At the DFT-LDA level, a neutral P monovacancy (next to 1 P) in GaInP2 (space group R-3m, No. 166) (vs. pure elements, 32 atoms/cell) (remark: doubtful: it includes the strain energy of another functional's geometry) shows a ΔEf of 1.42 eV.
According to HSE, Mo substituting for Fe in ScFeAl5 (space group P4/mmm) (1 in 4) has a mean density of states in a window of roughly ±0.4 eV centred on EF of 0.313 states/eV per atom.
At the r²SCAN level, Pt2Ni3 (space group R-3m) shows a mean density of states in a window of roughly ±0.4 eV centred on EF of 0.927 states/eV per atom, an electron spin polarization in an energy window around EF of -63.06 % and a largest local spin magnetic moment μ_spin of 1.003 μ_B.
At the r²SCAN level, NiZn6 (space group Cmcm) shows a mean density of states in a window of roughly ±0.4 eV centred on EF of 0.255 states/eV per atom.
According to SOGGA, a neutral Ge monovacancy (5-fold site) in Rh4La2Ge3Si (space group P-4m2, No. 115) (supercell of 30 atoms) has a mean density of states in a window of roughly ±0.4 eV centred on EF of 0.572 states/eV per atom.
At the HSE level, a neutral Ni monovacancy (11-fold site) in Sn2Ni3Sc2 (space group R3m, No. 160) (supercell of 28 atoms) shows a mean density of states in a window of roughly ±0.4 eV centred on EF of 0.483 states/eV per atom.
At the BEEF-vdW level, substitutional Zr on the Ti site in TaTiGe (space group P31m, No. 157) (substituted fraction x = 1/9) shows a mean density of states in a window of roughly ±0.4 eV centred on EF of 0.785 states/eV per atom.
At the GGA-PBEsol level, In2Ti3 (space group R-3m, No. 166) shows a mean density of states in a window of roughly ±0.2 eV centred on EF of 0.976 states/eV per atom, an electron spin polarization in an energy window around EF of -28.30 %, an arithmetic mean of the Voigt and Reuss shear moduli of 37.83 GPa, a Young's modulus (Voigt–Reuss–Hill average) of 101.7 GPa, a single-crystal elastic constant C11 of 194.2 GPa and a single-crystal elastic constant C12 of 92.57 GPa.
According to LAK, Au3RhMn4Sb4 (space group P-43m, No. 215) has a mean density of states in a window of roughly ±0.4 eV centred on EF of 0.205 states/eV per atom, a largest local spin magnetic moment μ_spin of 4.324 μ_B and an energy of mixing ΔE_mix (reference states: MnRhSb and MnAuSb, both in space group F-43m) of -56.19 meV atom⁻¹.
According to GGA-PBEsol, the RhKCs2F6(110) surface (space group Fm-3m, No. 225) (slab thickness = 9.6 Å) has an E_vac − E_CBM of 2.80 eV.
According to HSE, Hg2CdS2Se (space group Cmc21, No. 36) has a calculated energy gap of 0.80 eV.
At the HSE level, a neutral vanadium-on-W antisite defect in VTi2WC4 (space group R-3m, No. 166) (vs. pure elements, 32 atoms/cell) (remark: doubtful: it includes the strain energy of another functional's geometry) shows a ΔEf of -1.22 eV.
According to HISS, Al4Cu2Co (space group Cm, No. 8) has a calculated energy gap of 0.00 eV.
At the r²SCAN+rVV10 level, a neutral Pt monovacancy in PtCo2Te4 (space group Fd-3m, No. 227) (supercell of 28 atoms) shows a mean density of states in a window of roughly ±0.4 eV centred on EF of 0.413 states/eV per atom.
At the PBEsol+DMFT level, LaCrB4 (space group Cmmm) shows a largest persistent d-electron local moment in the paramagnet of 0.194 μ_B, a largest instantaneous d-shell moment m_inst of 1.929 μ_B and a quasiparticle mass enhancement 1/Z of 1.224.
According to GGA-PBEsol, HfZr4Zn (space group P4/mmm) has an E_f of -0.07 eV per atom.
According to r²SCAN+rVV10, a neutral Si monovacancy (next to 4 C) in disilicon carbide (space group I-4m2, No. 119) (supercell of 54 atoms) has a mean density of states in a window of roughly ±0.4 eV centred on EF of 0.158 states/eV per atom.
At the HSE level, neutral Li in an interstitial position in americium trichloride (space group P63/m, No. 176) (vs. pure elements, 24 atoms/cell) (remark: doubtful: it includes the strain energy of another functional's geometry) shows a ΔEf of -2.62 eV.
At the r²SCAN level, V2Ca3O7 (space group I4/mmm, No. 139) shows a mean density of states in a window of roughly ±0.4 eV centred on EF of 0.297 states/eV per atom.
According to DFT-LDA, the (001) surface of MgZn2 (space group C2/c) (9.6 Å film) (remark: doubtful: it includes the strain energy of another functional's geometry) has a specific surface energy of 0.57 J m⁻².
According to DFT-LDA, Cd substituting for Mg in half-Heusler MgNiSb (space group F-43m) (12.5% Cd) has a mean density of states in a window of roughly ±0.4 eV centred on EF of 0.472 states/eV per atom.
At the HSE level, cadmium monoxide (space group I4/m, No. 87) shows an E_f of -0.96 eV per atom. In experiments on CdO (Fm-3m), the formation enthalpy is -258.4 kJ/mol, or -1.339 eV/atom (298 K, Kubaschewski thermochemical tables).
At the EAM (force field) level, AgMo5 (space group P2/m, No. 10) shows a bulk modulus B of 206 GPa.
At the HSE level, the manganese(II) antimonate(11-20) surface (space group P-31m, No. 162) (slab thickness = 5.2 Å) (remark: doubtful: the cell's symmetry or starting geometry may have kept it from a lower structure) shows an IP of 6.58 eV.